Nb<sub>3</sub>Cr<sub>5</sub>C<sub>4</sub> in #99, FM spin arrangement / GGA-PBEsol / net spin moment 0.16 μ_B/atom
CrRh<sub>4</sub> in #87 / BLYP / net spin moment 0.33 μ_B/atom
Au4CeGaZn in P42/mmc / GGA-PBEsol / net spin moment 0.07 μ_B/atom
CsUZrTe<sub>5</sub> in #51, strained +0.75% in shear between [001] and [010] / r2SCAN meta-GGA (remark: doubtful) / net spin moment 0.26 μ_B/atom
CoFeAs in #216 / rSCAN / net spin moment 1.05 μ_B/atom
Rh<sub>3</sub>Co<sub>13</sub> in #35, under biaxial strain of +1% in the (010) plane / GGA-PBEsol / net spin moment 1.39 μ_B/atom
FeCoAl<sub>2</sub> in #123 / r2SCAN meta-GGA (remark: doubtful) / net spin moment 0.17 μ_B/atom
MnCu<sub>4</sub>Hg<sub>5</sub> in #123, under biaxial strain of +2.4% in the (001) plane / MS2 / net spin moment 0.42 μ_B/atom
Fe<sub>3</sub>CoNi<sub>8</sub> in #65, under biaxial strain of +1.5% in the (001) plane / mBEEF / net spin moment 1.39 μ_B/atom
Ni<sub>2</sub>VPO<sub>7</sub> in #8, up-up-down spin configuration / ωB97X / net spin moment 0.12 μ_B/atom
CrSBr in Pmmn, on the lattice of CrSCl / v2-sregTM / net spin moment 1.00 μ_B/atom [lab value: unstrained CrSBr (orthorhombic layered van der Waals, Pmmn): saturation moment per atom 0.9167 μB (single crystal, in a saturating field, magnetization)]
C8H20AsLiO4 in C2/c / mTASK / net spin moment 0.06 μ_B/atom
PuIr3B2 in P6/mmm, +2.4% biaxial strain in the (0001) plane / HSE06 hybrid DFT / net spin moment 0.91 μ_B/atom
GdPd<sub>2</sub>Si<sub>2</sub> in #139, ε_[001] = -1.5%, uniaxial / GGA-PBEsol / net spin moment 1.41 μ_B/atom
tetragonal BiCu2MnSe4 in I-42m, #121, in the Cu2InMnSe4 lattice / DFT-LDA / net spin moment 0.50 μ_B/atom
ZrMnGe in #139 / BEEF-vdW / net spin moment 0.65 μ_B/atom
NbFeIrNi in #47, up-up-down spin configuration / MS0 / net spin moment 0.13 μ_B/atom
monoclinic AgBr6K2Mn in C2/m, #12, ferromagnetic (010) planes stacked antiferromagnetically / r2SCAN meta-GGA / net spin moment 0.00 μ_B/atom
La2MnO4 in Cmce, on the lattice of La2CuO4 / DFT-LDA / net spin moment 0.54 μ_B/atom
RuVCoGa in #216, in the unit cell of RuFeCoGa / r2SCAN+rVV10 / net spin moment 0.25 μ_B/atom [lab value: unstrained RuVCoGa (alloy, Pm-3m): saturation moment per atom 0.21 μB (5 K, VSM magnetisation isotherm up to 40 kOe)]
Gd<sub>4</sub>Fe<sub>3</sub>CoSi<sub>4</sub> in #121 / PBEsol+SOC / net spin moment 2.39 μ_B/atom
ordered MgMnS<sub>1.5</sub>Se<sub>0.5</sub> in #8, ε_[001] = +2%, uniaxial / GGA-PBEsol / net spin moment 0.00 μ_B/atom
Fe<sub>6</sub>Co in #166, under 1.5 GPa pressure / r2SCAN meta-GGA / net spin moment 2.51 μ_B/atom
NbMo2Se4Te2 in P-6m2, +1.6% uniaxial strain along [11-20], other dimensions held / TM / net spin moment 0.06 μ_B/atom